| Compound | Space group | Case | Functional | Remark | Result | expt. |
|---|---|---|---|---|---|---|
| orthorhombic GePd | - | (010) surface, 5.4 Å film | DFT (PBE) | - | surface formation energy 1.0 J/m2 | - |
| Al₃As₂Sb | I4̄m2, #119 | - | DFT (PBEsol) | - | unit-cell parameter a 4.135 angstrom; c-axis lattice parameter 17.50 angstrom | - |
| LaO₃Y | P3̄m1, #164 | N_O (next to 4 Y), 5.56% N | DFT (PBEsol) | - | total spin magnetic moment of the cell 1 Bohr magnetons; largest atomic spin magnetic moment 0.532 Bohr magnetons | - |
| AsNbPTa | P3m1, #156 | (112̄0) surface, 6.7 Å film | MACE-MPA-0 (machine-learned potential) | - | surface formation energy 1.9 J/m2 | - |
| wurtzite BN | - | Si_N, 1 in 18 | mBJ | - | calculated largest eigenvalue gap in the neighborhood of the Fermi level 4.221 eV; calculated E_LUMO − E_HOMO 0.000 eV | undoped BN (h-BN, P63/mmc): band gap = 6.1 eV |
| GaN₃Sc₂ | - | (101̄0) thin film, about 8 Å thick ({211} on the underlying cubic axes) | WC | - | calculated E_g (direct) 0.931 eV | - |
| BiPdSb | P1̄, #2 | (001) surface, 19.0 Å film | AM05 | - | surface formation energy 0.4 J/m2 | - |
| CNb₂S₂ | - | Ta_Nb in a sheet, 1 in 14 | DFT (LDA) | doubtful | mean density of states in a window of roughly ±0.4 eV centred on E_F 0.266 states/eV per atom | - |
| Cd₃S₂Te₄Zn₃ | P3m1, #156 | Sᵢ[0], 36-atom cell | PBE+D3(BJ) | - | calculated E_LUMO − E_HOMO 0.069 eV | - |
| C15 CaPt₂ | - | - | DFT (r2SCAN) | - | mean density of states in a window of roughly ±0.4 eV centred on E_F 0.542 states/eV per atom | - |
| AgMnO₄P | P1̄, #2 | Si_P (site 1 of 2), 1 in 4 | DFT (PBE) | - | energy of substitution -0.8 eV | - |
| 4H-S₂Sn | - | 2D slab, 4 layers | LDA (VWN) | - | calculated E_g (direct) 1.344 eV | bulk S2Sn (P-3m1): smallest direct gap = 2.88 eV (optical measurement) |
| PtS₂Se₂Sn | Pm, #6 | 2D slab, 3 layers | PBE+D3(BJ) | doubtful | valence band maximum below the vacuum level 5.0 eV | - |
| GeSi₃Sn₂ | P3m1, #156 | (112̄0) surface, 8.4 Å film, hydrogen-capped | DFT (PBE) | - | nucleus-to-nucleus film thickness excluding hydrogen atoms 6.402 angstrom; minimum interatomic distance excluding H atoms 2.349 angstrom | - |
| As₂GaIn | P3m1, #156 | (112̄0) surface, 4.1 Å film | DFT (PBEsol) | - | CBM depth below vacuum 3.7 eV | - |
| I₂Sr | Pnma, #62 | (100) surface, 6.3 Å film | HSE06@PBE | - | CBM depth below vacuum 2.1 eV | - |
| Mo₂Se₃Te | P3̄m1, #164 | V_Mo[0] (next to 6 Se), 36-atom cell, from the pure elements | PET-OMat-S+D3(BJ) (machine-learned potential) | - | ΔE_f 4.8 eV | - |
| Cd₂MgTe₄Zn | Cm, #8 | - | DFT (PBE) | - | calculated E_g (direct) 1.003 eV | - |
| Cr₂In | I4/mmm, #139 | (110) surface, 8.5 Å film | DFT (LDA) | doubtful: it includes the strain energy of another functional's geometry | surface formation energy 1.8 J/m2 | - |
| GaSbSe₂Te | R3m, #160 | 2D slab, 2 layers | PBE+D3(BJ) | doubtful | work function 4.2 eV | - |
| AsIn₃P₂ | P3m1, #156 | (112̄0) surface, 4.2 Å film | DFT (r2SCAN) | - | surface formation energy 0.5 J/m2 | - |
| Al₂AsP | P4̄m2, #115 | - | HSE06@PBE | - | calculated largest eigenvalue gap in the neighborhood of the Fermi level 1.933 eV; calculated E_LUMO − E_HOMO 1.933 eV | - |
| FeCoTe2 | Imm2 | (100) surface, 9.8 Å film | RPBE | doubtful | mean density of states in a window of roughly ±0.2 eV centred on E_F 0.848 states/eV per atom; spin polarisation of the electronic states near the Fermi level -13.30 %; largest atomic spin magnetic moment 2.026 Bohr magnetons | - |
| BaO₆SrTi₂ | Pm, #6 | V_O[0] (site 1 of 4), 30-atom cell | DFT (PBE) | doubtful | total spin magnetic moment of the cell 0.190 Bohr magnetons; largest atomic spin magnetic moment 0.147 Bohr magnetons | - |